{"compound": "MnFe₂Rh", "space_group": "I4/mmm, tetragonal", "method": "MACE-MPA-0 (machine-learned potential)", "mean atomic volume [Å³/atom]": 12.6}
{"compound": "Ti₄PtLi", "space_group": "P4/mmm, tetragonal", "method": "DFT-r2SCAN", "mean atomic volume [Å³/atom]": 16.7}
{"compound": "Ba₂Cu₂HfSe₄S", "space_group": "Cm, monoclinic", "method": "DFT-r2SCAN", "mean atomic volume [Å³/atom]": 24.6}
{"compound": "HfZrN₂O", "space_group": "I4mm, tetragonal", "method": "SevenNet-0 (machine-learned potential)", "mean atomic volume [Å³/atom]": 17.9}
{"compound": "Al₂TaC₃", "space_group": "P-3m1, trigonal", "system": "+1% biaxial strain parallel to (10-10)", "method": "MACE-MPA-0 (machine-learned potential)", "mean atomic volume [Å³/atom]": 10.6}
{"compound": "Fr₂Li₃I₂Br₃", "space_group": "C2/m, monoclinic", "method": "DFT-PBEsol", "mean atomic volume [Å³/atom]": 33.8}
{"compound": "CaPdF₆", "space_group": "Fm-3m, cubic", "method": "vdW-DF-cx", "mean atomic volume [Å³/atom]": 18.1, "lab value": "CaPdF6 (R-3): volume 14.18 Å³/atom (diffraction)"}
{"compound": "CaAg₃Ga₂", "space_group": "Cmmm, orthorhombic", "system": "-2% biaxial strain parallel to (001)", "method": "MACE-MPA-0 (machine-learned potential)", "mean atomic volume [Å³/atom]": 19.7}
{"compound": "RbY₂TlSe₄", "space_group": "P-6m2, hexagonal", "method": "DFT-PBEsol", "mean atomic volume [Å³/atom]": 28.7}
{"compound": "Cd₃Hg₃S₂Se₄", "space_group": "P3m1, trigonal", "method": "AM05", "mean atomic volume [Å³/atom]": 27.8}
{"compound": "ZnPd₂In", "space_group": "Fm-3m, cubic", "method": "DFT-r2SCAN", "mean atomic volume [Å³/atom]": 15.8}
{"compound": "TlInSeBr₆", "space_group": "I-4, tetragonal", "method": "revM06", "remark": "doubtful", "mean atomic volume [Å³/atom]": 31.5}